Within HSEsol, SiO2 (Fd-3m) is found to have a calculated band gap of 7.17 eV. In the lab, SiO2 (P3121) shows a band gap of 8.6 eV (XPS valence edge plus core-level electron energy loss onset). A nanosheet of GeSb2Se4 was studied in HSE, where its calculated band gap equals 0.26 eV. Within r²SCAN+D3(BJ), GaScO3 (Cm) is found to have a calculated band gap of 3.72 eV. HgZnNCl (P3m1) was studied in LDA, where its calculated band gap equals 0.00 eV. Within LDA, MgZnSe2 (P63mc) is found to have a calculated band gap of 1.59 eV. Al2AsP (P21/m) (on the lattice of Ga2AsP) was studied in GGA-PBE, where its calculated band gap equals 0.37 eV. A sheet of ZrSSe was studied in LDA (VWN), where its calculated band gap equals 0.53 eV. Within SCAN, WMoO6 (P4/mmm) (at 2.5 GPa) is found to have a calculated band gap of 0.19 eV. BaCuAs (P63/mmc) (P = 1 GPa) was studied in GGA-PBEsol, where its calculated band gap equals 0.00 eV. TaVO5 (Pm) (P = 4.5 GPa) was studied in GW (G0W0 from PBE), where its calculated band gap equals 2.36 eV. gamma-TiCu (P4/nmm) (+1.5% uniaxial strain parallel to [110]) was studied in WC, where its calculated band gap equals 0.00 eV. wurtzite-derived magnesium germanium nitride ((100) biaxial strain, ε∥ = +3%, ε⊥ = 0) was studied in LDA, where its calculated band gap equals 2.56 eV. Measurements on MgGeN2 (Pna21) find a band gap of 4.28 eV (film, optical transmittance).